According to r2SCAN+rVV10, La2SiP (space group Cmcm) has an enthalpy of formation of -1.3 eV/atom.
At the r2SCAN+rVV10 level, Te2BrCl (space group C2/m) shows a crystal density of 4.87 g/cc, an energy relative to the most stable decomposition products of 22 meV/atom and a cohesive energy of the solid of 2.32 eV/atom.
At the r2SCAN with independent particles and G0W0's gap, at long wavelengths level, β-magnesium molybdate (gap: G0W0, wavelength: 589, thickness: 500) shows a n(0) (IPA) of 1.83 and a Δn(ω→0) in the IPA of 0.026. In the lab, MgMoO4 (C2/m) shows a refractive index of 1.83 (powder, at 589 nm, middle principal value, grain immersion in white light).
At the r2SCAN meta-GGA level, Pd8CuGe2 (space group Immm) shows an enthalpy of formation of -0.3 eV/atom.
According to HSE06 hybrid DFT, V2O5 (space group Pmmn) has a high-frequency dielectric constant of 3.97, a frequency of the lowest-lying optic mode at the zone centre of 55 cm^-1, a wavenumber of the highest vibrational mode at the Brillouin zone center with TO–LO splitting of 1174 cm^-1, a maximum principal value of the vanadium Born effective charge tensor of 6.28 e and a refractive index for light polarised along the slowest principal axis of 2.16. In experiments on it, the electronic permittivity is 4.
At the DFT (PBEsol) level, SrNiSi3 (space group I4mm) shows a crystal density of 4.59 g/cc, an energy relative to the most stable decomposition products of -30 meV/atom and a DOS(E_F) of 0.32 per eV per atom.
According to r2SCAN meta-GGA, a CoRu3(0001) slab (space group P6_3/mmc) has a surface energy σ of 2.6 J/m2.
According to HSE06 hybrid DFT, GaNb3O9 (space group Pmma) has a calculated lowest direct bandgap of 3.77 eV and a calculated SOC-corrected band gap of 3.71 eV.
According to r2SCAN meta-GGA, the (110) surface of cubic Hf3N4 (space group I-43d) has a surface energy σ of 2.4 J/m2.
At the a calculation of effective masses (r2SCAN on HSE06+D3's structure, without spin-orbit coupling) level, γ′-gallium selenide (space group R-3m) shows an electron density-of-states effective mass of 0.70 m0, a hole DOS mass of 0.58 m0, a direction-averaged hole mass of 0.33 m0, a minimum energy separation to the next conduction band for states near the CBM of 1.03 eV, an effective electron mass m_n* in the direction of lowest mass of 0.29 m0 and a heaviest principal electron mass of 0.29 m0. In the lab, GaSe (hexagonal, P63/mmc) shows an electron mass of 1.6 m_e (along c). In the lab, GaSe (phase not stated) shows a hole mass of 0.5 m_e (density-of-states, approximate value, p-type, Hall constant).
According to r2SCAN meta-GGA, Co7Al3 (space group C2/m) has a r.m.s. velocity on the Fermi surface of 5.06 10⁵ m/s, an a-axis plasma energy ħω_p of 5.22 eV, a ħω_p,b of 5.92 eV and an ω_p (E ∥ c) of 5.12 eV.
At the r2SCAN meta-GGA level, a Ba4Nb3O10(001) slab (space group I4/mmm) shows a work function Φ of 2.0 eV.
At the r2SCAN, for the best-conducting or the mean polarisation level, Ta4FeGa (space group P4/mcc) (remark: above a zero of ε1 at 0.40 eV that is too damped to count) shows an energy ħω_pl of the lowest plasma resonance (highest-conductivity or mean polarisation) of 20.28 eV.
At the Boltzmann equation in r2SCAN level, GeMoO4 (space group C2/m) (temperature: 300) (remark: without scattering by electrons) shows a Tr(κ_L)/3 at 300 K from DFT (r2SCAN) and the Boltzmann transport equation of 30.66 W/(m K), a lattice thermal conductivity along the least conductive direction at 300 K (BTE, r2SCAN) of 25.31 W/(m K) and a ratio of largest to smallest principal lattice thermal conductivity at 300 K from the phonon Boltzmann equation at the r²SCAN level of 1.39.
According to r2SCAN meta-GGA, Sc2TiN3 (space group C2/m) has a magnetization M of 0.0 μB/atom.
At the r2SCAN meta-GGA level, a Ti4N5(100) slab (space group I4/m) shows a work function Φ of 4.3 eV.
According to DFT (PBEsol), YZr2N3 (space group I4/mmm) has an incompressibility of 232 GPa.
According to HSE06, on the structure from r2SCAN, of the electrons alone, at long wavelengths, Cd3BeS4 (space group Pmn2_1) has a birefringence Δn calculated with HSE06 of 0.028 and a refractive index from the HSE06 hybrid functional of 2.268.
According to r2SCAN meta-GGA, NiIr3Si2 (space group P-4m2) has a magnetization M of 0.0 μB/atom.
At the r2SCAN+rVV10 level, BaHgSn2 (space group Cmcm) shows a crystal density of 7.75 g/cc, an energy relative to the most stable decomposition products of 36 meV/atom, a cohesive energy of the solid of 3.02 eV/atom and a DOS(E_F) of 0.23 per eV per atom.
According to r2SCAN meta-GGA, a Zr2Co2In(111) slab (space group P4/mbm) has a work function Φ of 3.8 eV.
According to r2SCAN meta-GGA, orthorhombic lanthanum indate (space group Pnma) has a κ_lat along the a axis at 300 K from the phonon Boltzmann equation in r2SCAN of 3.93 W/(m K), a r2SCAN lattice thermal conductivity κ_L in the b direction at 300 K from the phonon Boltzmann equation of 3.87 W/(m K), a κ_L,c(300 K) from DFT (r2SCAN) + phonon BTE of 3.91 W/(m K), a phonon mean free path at which the normalized cumulative κ_L reaches 0.5 (BTE with r2SCAN, T = 300 K) of 37.4 nm, a direction-averaged phonon thermal conductivity of the isotopically pure crystal at 300 K from the Boltzmann transport equation with r2SCAN of 3.92 W/(m K) and a four-phonon (4ph) share of scattering among the phonons responsible for heat transport at 300 K from the Peierls–Boltzmann equation in r2SCAN of 12.6 %.
At the Meep, on r2SCAN level, PrZnGa (space group P63/mmc) shows a wire-grid extinction ratio (ER) at λ = 193 nm of 13.1 dB and a TM transmittance of the wire-grid polarizer at 193 nm of 29 %.
According to Boltzmann equation in r2SCAN, with W's mass set to 24.3, Mg3WN4 (space group Pmn21) (temperature: 300, mass of: W, mass: 24.3) has an average lattice thermal conductivity at 300 K (BTE, r2SCAN) with the atomic mass of one element changed of 43.88 W/(m K), a largest principal value of the r2SCAN BTE lattice thermal conductivity tensor at 300 K with the mass of one element artificially altered of 47.23 W/(m K), a lowest directional κ_L at 300 K (r2SCAN, phonon BTE, mass of one element altered) of 40.05 W/(m K), a ratio of maximum to minimum directional lattice thermal conductivity at 300 K from the Boltzmann transport equation with r2SCAN and an altered atomic mass for one element of 1.18, an orientationally averaged lattice thermal conductivity κ_l at 300 K with monoisotopic elements and mass substitution on one species (Peierls–Boltzmann equation, r2SCAN) of 46.42 W/(m K) and an average phonon linewidth-to-frequency ratio at 300 K from the r2SCAN Boltzmann transport equation with the mass of one element modified of 0.63 %.